rev-vdW-DF2 run on Fe2Rh (Fd-3m) finished: magnetization M = 1.4 Bohr magnetons per atom
r2SCAN run on cubic VRhCo4 (F-43m, #216) (remark: doubtful) finished: magnetization M = 1.0 Bohr magnetons per atom
PBEsol run on cubic Cr3Al (Fm-3m, #225), same cell size and shape as Co3Al finished: magnetization M = 0.0 Bohr magnetons per atom
LDA+SOC run on tetragonal V2MoWO10 (P-4, #81) (remark: not the ground state) finished: magnetization M = 0.1 Bohr magnetons per atom
r2SCAN run on cubic Fe2NiPb (F-43m, #216) finished: magnetization M = 1.4 Bohr magnetons per atom
r2SCAN+SOC run on tetragonal CoPt3 (I4/mmm, #139) finished: magnetization M = 0.7 Bohr magnetons per atom; vs lab value: Co0.25Pt0.75 (Pm-3m): saturation moment per atom = 0.7 μB
HSE06 run on tetragonal VZrTaO6 (P42nm, #102) finished: magnetization M = 0.2 Bohr magnetons per atom
LDA run on tetragonal CaCoSn (P4/nmm, #129) finished: magnetization M = 0.1 Bohr magnetons per atom